Calculated properties

Hf<sub>2</sub>VCN<sub>2</sub> (#44) by rMS-RPBEl (remark: not the ground state; doubtful) => theoretical VBM–CBM gap 0.00 eV
MgNaAgSnS<sub>4</sub> (#82) by HSE06 hybrid DFT => theoretical VBM–CBM gap 2.61 eV
Zn<sub>2</sub>HfO<sub>4</sub> (#74) by HSE06 hybrid DFT => theoretical VBM–CBM gap 3.91 eV
Sr<sub>2</sub>HgO<sub>3</sub> (#139) by HSE06 hybrid DFT (remark: doubtful: two programs disagree under PBEsol) => theoretical VBM–CBM gap 1.36 eV
Sc<sub>2</sub>O<sub>2</sub>S (#164), -1.5% strain applied along the [0001] axis by DFT-LDA => theoretical VBM–CBM gap 1.91 eV
ZrAgAl<sub>2</sub> (#123) by HSE06 hybrid DFT => theoretical VBM–CBM gap 0.00 eV
Sn<sub>2</sub>Ge<sub>5</sub>C (#35) by HSE06 hybrid DFT => theoretical VBM–CBM gap 0.00 eV
Hf<sub>2</sub>BTe (#166) by DFT-LDA => theoretical VBM–CBM gap 0.00 eV
ZnIn4As4S (R3m) by HSE06 hybrid DFT => theoretical VBM–CBM gap 0.52 eV
Hg<sub>2</sub>GeTe<sub>4</sub> (#82) by rev-vdW-DF2 => theoretical VBM–CBM gap 0.00 eV [measured: band gap = 0.4 eV (polycrystal, Goldsmid-Sharp estimate from the measured Seebeck maximum)]
Mg<sub>2</sub>CdZnSe<sub>4</sub> (#115), under biaxial strain of -1% in the (110) plane by r2SCAN+D3(BJ) => theoretical VBM–CBM gap 2.19 eV
LiBa2AgP2 (P-6m2) by HSE06 hybrid DFT => theoretical VBM–CBM gap 1.16 eV
beta-C<sub>2</sub>H<sub>2</sub>O<sub>4</sub>, at 4 GPa by GW (G₀W₀@HSE06) => theoretical VBM–CBM gap 6.98 eV
Cd<sub>2</sub>Pb<sub>3</sub>S<sub>3</sub>Se<sub>2</sub> (#44), same cell size and shape as Cd<sub>2</sub>Hg<sub>3</sub>S<sub>3</sub>Se<sub>2</sub> by HSEsol => theoretical VBM–CBM gap 0.71 eV
AuAsO<sub>4</sub> (#15), same cell size and shape as AuPO<sub>4</sub> by HSE06 hybrid DFT => theoretical VBM–CBM gap 3.74 eV
trigonal AgC<sub>2</sub>N<sub>3</sub>, +2% strain applied along the [1-100] axis by LC-ωPBE+SOC => theoretical VBM–CBM gap 9.57 eV
Ba<sub>2</sub>ZrHfO<sub>6</sub> (#225) by r2SCAN meta-GGA => theoretical VBM–CBM gap 3.94 eV
CdZn2S3 (I-4m2), +1.5% biaxial strain in the (001) plane by evGW0@r2SCAN => theoretical VBM–CBM gap 3.04 eV
Ti<sub>2</sub>TaWN<sub>4</sub> (#139) by WC => theoretical VBM–CBM gap 0.00 eV
YScAu<sub>2</sub>Ge<sub>2</sub> (#156), under biaxial strain of +1.6% in the (0001) plane by r2SCAN meta-GGA => theoretical VBM–CBM gap 0.00 eV
ZnMoO<sub>4</sub> (#88) by HSE06 hybrid DFT => theoretical VBM–CBM gap 3.11 eV [measured: ZnMoO4 (wolframite, P2/c): band gap = 3.22 eV]
Sr4AsP11 (P1) by TM => theoretical VBM–CBM gap 1.30 eV
TeSe<sub>2</sub> (#5), under biaxial strain of -0.75% in the (010) plane by r2SCAN+rVV10 => theoretical VBM–CBM gap 0.79 eV
A15 W, under biaxial strain of +0.75% in the (001) plane by HSE06 hybrid DFT => theoretical VBM–CBM gap 0.00 eV [measured: unstrained W (β, Pm-3n): band gap = 0 eV (a metal, no gap)]